Computed values

rock-salt lanthanum phosphide [#225], +1.2% biaxial strain in the (001) plane | DFT (r2SCAN) | volume 29 Å³/atom; vs expt.: unstrained LaP (Fm-3m): volume = 27.34 Å³/atom (diffraction)
cubic perovskite LAO | RPBE | calculated band gap 3.5 eV; vs expt.: LaAlO3 (R-3c): band gap = 5.6 eV (single crystal, optical measurement)
WNbSe2Te2 [#156] | DFT (PBEsol) (remark: doubtful: the average over energy may be far from the value at the Fermi level itself, and can even change the other way) | density of states within about 0.2 eV of the Fermi level 0.587 states/eV per atom
GaAlBP3 [P3m1] | DFT (r2SCAN) | hole mass (harmonic mean over directions) 0.278 m_e
Cd3MgS2Se2 [#156] | RPBE | volume 28 Å³/atom
HfSnSi2O8 [#6] | DFT (PBEsol) | mean electron mass 0.47 m_e
BaAl2HfO6 [#123] | HSEsol | calculated smallest direct gap 3.927 eV
PbHgS2 [R-3m] | DFT (PBE) | volume 24 Å³/atom
ScNbO4 (scandium niobate) [#65], +6.75% shear strain between [001] and [100] | DFT (PBE) | hole mass (harmonic mean over directions) 2.261 m_e | energy relative to the unstrained cell 20.66 meV/atom | shear stress 8.087 GPa
ZrSnO4 [C2], +1.5% biaxial strain in the (001) plane | DFT (PBEsol) | mean electron mass 0.77 m_e
Li2Mn2CoO8 [C2/m] | DFT (PBEsol) (remark: doubtful) | calculated band gap 0.0 eV
ordered In0.5Ga0.5N [#8], -1.6% uniaxial strain along [100] | DFT (PBE) | energy relative to the unstrained cell 2.210 meV/atom | uniaxial stress, positive in tension -3.105 GPa
2H-zinc sulphide | DFT (PBE) (remark: doubtful: it includes the strain energy of another functional's geometry) | energy relative to the P3m1 structure 2.17 meV/atom
GeSi2O6 [#21] | PW91 | mean electron mass 0.54 m_e
Ca3CTe [#221], -0.75% uniaxial strain along [001] | TPSS | energy relative to the unstrained cell 0.440 meV/atom | uniaxial stress, positive in tension -0.680 GPa
InGaO3 [#161], +3% biaxial strain in the (11-20) plane | DFT (PBE) | energy relative to the unstrained cell 14.25 meV/atom | mean in-plane stress, positive in tension 6.413 GPa
ScInO3 [R32] | DFT (PBE) | lowest optical phonon at the zone centre (negative if imaginary) 147.4 cm⁻¹
InGa3Se3S [P3m1], at 2 GPa | LDA+SOC | calculated smallest direct gap 0.480 eV
MoPt [#187], on the lattice of MoRu | DFT (PBEsol) | mean distance to the nearest neighbour 2.709 Å | mean distance from the Pt site to its 12 nearest neighbours 2.723 Å
MgZn2O3 [#36], Cmc21 order with 44% unlike pairs | SevenNet-l3i5+D3(BJ) (machine-learned potential) | volume 12 Å³/atom
PbHgSe2 [#156] | GW (G0W0 from PBE) | calculated band gap 0.7 eV
Sn2Ge2SSe7 [#8], +1% uniaxial strain along [001] | PBE+D3(BJ) | lattice constant a 24.50 Å | lattice constant b 3.693 Å | lattice constant c 6.478 Å | density 5.664 g/cm³ | mean distance to the nearest neighbour 2.590 Å | shortest distance from Sn to its first shell of neighbours 2.602 Å
cubic perovskite potassium tin iodide [#221], at 2 GPa | PET-MAD-S 1.6 (machine-learned potential) | volume 43 Å³/atom
SnSe2 (tin(IV) selenide), two-dimensional crystal | DFT (PBE) | ionization energy 6.0 eV